Computed values

HSE06+D3(BJ) predicts that Sn2TeS6 (space group P-31m) has a calculated max. energy gap near EF of 1.396 eV and a calculated energy gap between occupied and unoccupied states of 1.396 eV. r²SCAN50 gives CdIn2S2Se2 (space group C2) a calculated max. energy gap near EF of 4.621 eV and a calculated energy gap between occupied and unoccupied states of 4.621 eV. Experiment gives CdIn2S2Se2 (phase not stated) a band gap of 1.95 eV (298 K). MS-PBEl predicts that a Sn dopant on a P site (site 1 of 4) in ordered GaP0.5As0.5 (space group Pm) (1 out of 8) has a calculated max. energy gap near EF of 0.221 eV and a calculated energy gap between occupied and unoccupied states of 0.000 eV. Experiment gives undoped GaP0.5As0.5 (alloy, F-43m) a band gap of 2.0 eV (300 K). r²SCAN+rVV10 gives a Nb dopant on a Hf site in Sr2HfSnO6 (space group P21/c) (1 out of 4) a calculated max. energy gap near EF of 3.715 eV and a calculated energy gap between occupied and unoccupied states of 0.687 eV. HSE06 gives a neutral In antisite on the Ga site (site 1 of 2) in InGa4AlN6 (space group R3) (supercell of 24 atoms) a calculated max. energy gap near EF of 2.902 eV and a calculated energy gap between occupied and unoccupied states of 2.902 eV. DD-RSH-CAM gives a Se dopant on a S site in molybdenite (MoS2) (space group P63/mmc) (1 out of 16) a calculated max. energy gap near EF of 1.458 eV and a calculated energy gap between occupied and unoccupied states of 1.458 eV. r²SCAN+rVV10 gives a F dopant on an O site (2-fold site) in NiZnGeO4 (space group Cmcm) (1 out of 16) (remark: not the ground state; doubtful: the moment doesn't fit the electron count, so bands are partly filled on this k-mesh) a calculated max. energy gap near EF of 1.231 eV and a calculated energy gap between occupied and unoccupied states of 0.000 eV. HISS predicts that a S dopant on an O site (3-fold site) in SrSnO3 (space group Imma) (2.78% S-doped) has a calculated max. energy gap near EF of 4.096 eV and a calculated energy gap between occupied and unoccupied states of 4.096 eV. In experiments on undoped SrSnO3 (perovskite, Pnma), the optical gap is 4.06 eV. r2SCAN gives a Cl dopant on an O site (site 3 of 3) in Ba4AgAuO6 (space group Cmcm) (1 out of 12) a calculated max. energy gap near EF of 1.901 eV and a calculated energy gap between occupied and unoccupied states of 0.000 eV. LDA predicts that Sb substituting for Zn in ZnIn3AsTe4 (space group P1) (1 in 4) has a calculated max. energy gap near EF of 0.554 eV and a calculated energy gap between occupied and unoccupied states of 0.000 eV. r²SCAN+SOC predicts that a neutral interstitial H atom in Cd5ZnTe6 (space group Pm) (supercell of 24 atoms) has a calculated max. energy gap near EF of 0.525 eV and a calculated energy gap between occupied and unoccupied states of 0.000 eV. B3LYP gives Tl2Se2O5 (space group P1) a calculated max. energy gap near EF of 5.016 eV and a calculated energy gap between occupied and unoccupied states of 5.016 eV. HISS predicts that a neutral Te antisite on the Se site in Rb3NbSe3Te (space group R3m) (supercell of 32 atoms) has a calculated max. energy gap near EF of 2.690 eV and a calculated energy gap between occupied and unoccupied states of 2.690 eV. r²SCAN+rVV10 gives a Cd dopant on a Ta site in B-Ta2O5 (space group C2/c) (1 out of 8) (remark: doubtful) a calculated max. energy gap near EF of 2.346 eV. Measurements on undoped Ta2O5 (phase not stated) find a band gap of 4.2 eV (300 K). r2SCAN predicts that a Mn dopant on a Li site (3-fold site) in Li2TiTeO6 (space group R3) (1 out of 8) (remark: doubtful: the moment doesn't fit the electron count, so bands are partly filled on this k-mesh) has a calculated max. energy gap near EF of 0.997 eV and a calculated energy gap between occupied and unoccupied states of 0.000 eV. Experiment gives undoped Li2TiTeO6 (Pnn2) a band gap of 3.67 eV. HSE06 predicts that a neutral Co-on-Mn antisite in a sheet of Mn2CoO6 (27-atom cell) (remark: not the ground state) has a calculated max. energy gap near EF of 2.853 eV, a calculated energy gap between occupied and unoccupied states of 2.853 eV and a maximum site-projected spin moment of 2.798 Bohr magnetons.